Calculations on sphalerite (ZnS) (+1% uniaxial strain along [111], other dimensions held) with DFT-PBEsol yield a nearest-neighbor distance averaged over all atoms of 2.327 angstrom, a smallest first-neighbour distance of zinc of 2.327 angstrom and a maximum first-shell Zn–neighbour separation r_max of 2.333 angstrom.
Calculations on antifluorite Na2Te (at 4 GPa) with r2SCAN+D3(BJ) yield an atomic volume of 27.2 Å^3/atom. When Na2Te (Fm-3m) at ambient pressure is measured, the volume is 32.60 Å³/atom (diffraction).
Calculations on K2S [Fm-3m] with DFT-PBEsol yield a density ρ of 1.870 g/cm3, a nearest-neighbor distance averaged over all atoms of 3.168 angstrom, an a of 7.316 angstrom and an avg. NN distance at the K site (4 neighbors) of 3.168 angstrom. Experiment gives K2S (Fm-3m) a density of 1.81 g/cm³ (fluorite, pycnometric) and a = 7.39 Å (fluorite, X-ray diffraction).
Calculations on Ga2PSb [P-4m2, tetragonal] with DFT (LDA) yield a ΔEf of -0.20 eV per atom.
Calculations on CrB-type CaSi with DFT-PBEsol yield an atomic volume of 23.0 Å^3/atom. When it is measured, the volume is 24.22 Å³/atom (diffraction).
Calculations on IrRhAl2 [P4/mmm, tetragonal] with DFT-PBEsol yield an electron-phonon resistivity at 300 K of 5.8 μΩ cm.
Calculations on rock-salt ZrN [Fm-3m] with DFT-r2SCAN yield an electronic DOS in a window of about ±0.2 eV centered on the Fermi energy of 0.316 states/eV per atom and an average vF of 10.65 10⁵ m/s.
With Tersoff (force field), we obtain for zinc-blende ZnO (remark: without LO-TO splitting) a top zone-centre optical mode of 661 cm-1. Experimentally, ZnO (P63mc) has a highest zone-centre phonon of 551.7 cm⁻¹ (single crystal, 10 K, inelastic neutron scattering).
With DFT-PBEsol, we obtain for half-Heusler ScNiSb [F-43m, cubic] (-0.5% biaxial strain in the (111) plane) an a of 6.022 angstrom, a density ρ of 6.855 g/cm3, a nearest-neighbor distance averaged over all atoms of 2.604 angstrom, a smallest first-neighbour distance of scandium of 2.604 angstrom, a maximum first-shell Sc–neighbour separation r_max of 2.621 angstrom and an out-of-plane strain ε⊥ for the (111) orientation of 0.331 %. As measured, unstrained ScNiSb (MgAgAs type (half-Heusler), F-43m) has a = 6.065 Å.
With PET-MAD-S 1.6 (machine-learned potential), we obtain for zinc-blende CdTe (+2% biaxial strain in the (001) plane, other dimensions held) a minimum optical phonon frequency ω_min at the Γ point (imaginary modes negative) of 121.0 cm-1.
Calculations on NiAgAl [I4mm, tetragonal] with DFT-PBEsol yield an electron-phonon resistivity at 300 K of 7.6 μΩ cm.
With DFT-PBEsol, we obtain for WGeC2 [P-4m2] a ΔEf of 0.71 eV per atom.
With MACE-MPA-0 (machine-learned potential), we obtain for beta-brass (ZnCu) an atomic volume of 13.0 Å^3/atom. In the lab, it shows a volume of 12.77 Å³/atom (diffraction).
With DFT-r2SCAN, we obtain for O3-NaScO2 (+2% biaxial strain in the (0001) plane) an atomic volume of 12.0 Å^3/atom. As measured, unstrained NaScO2 (R-3m) has a volume of 11.77 Å³/atom (diffraction).
With PET-OMAD-S (machine-learned potential), we obtain for Rh3Cu [P-6m2] a second-order elastic constant C44 of 84.55 GPa, a ν (Hill average) of 0.301, a longitudinal wave velocity of the polycrystalline aggregate of 5.833 km s⁻¹, a polycrystalline shear wave velocity of 3.114 km s⁻¹ and a θD from the mean sound velocity of 439.7 K.
With PET-OMAD-S (machine-learned potential), we obtain for Mo2AsP [P-6m2, hexagonal] a second-order elastic constant C44 of 147.3 GPa, a ν (Hill average) of 0.278, a longitudinal wave velocity of the polycrystalline aggregate of 6.393 km s⁻¹, a polycrystalline shear wave velocity of 3.543 km s⁻¹ and a θD from the mean sound velocity of 477.8 K.